| Formula | Space group | experiment | Theory | Volume at 300 K with vibrations by r2SCAN [Å³ per atom] |
|---|---|---|---|---|
| Ta$_4$Rh$_2$C | Fd$\bar{3}$m | - | r2SCAN, at 300 K with vibrations | 15.11 |
| Ru$_7$Pd$_5$As$_{36}$ | P$\bar{3}$ | - | r2SCAN, at 300 K with vibrations | 19.65 |
| Li4NiGa2 | R-3m | - | r2SCAN, at 300 K with vibrations | 14.27 |
| BeO | F-43m | BeO (P63mc): volume = 6.90 Å³/atom (diffraction) | r2SCAN, at 300 K with vibrations | 6.95 |
| CuBe$_3$AlO$_5$ | R3m | - | r2SCAN, at 300 K with vibrations | 8.11 |
| YAgO$_2$ | P2$_1$/c | - | r2SCAN, at 300 K with vibrations | 14.61 |
| Hf2TiWAl3 | P6mm | - | r2SCAN, at 300 K with vibrations | 17.22 |
| Sc$_3$Au$_3$Sb$_4$ | I$\bar{4}$3d | - | r2SCAN, at 300 K with vibrations | 22.67 |
| yttrium borate (YBO$_3$) | R$\bar{3}$c | YBO3 (Cmcm): volume = 10.89 Å³/atom (diffraction) | r2SCAN, at 300 K with vibrations | 11.96 |
| Y$_2$Ir$_3$Al | R$\bar{3}$m | - | r2SCAN, at 300 K with vibrations | 17.98 |
| CoAlO3 | R3c | - | r2SCAN, at 300 K with vibrations | 8.58 |
| Na$_7$Sr$_8$Mg$_9$ | P$\bar{3}$m1 | - | r2SCAN, at 300 K with vibrations | 38.36 |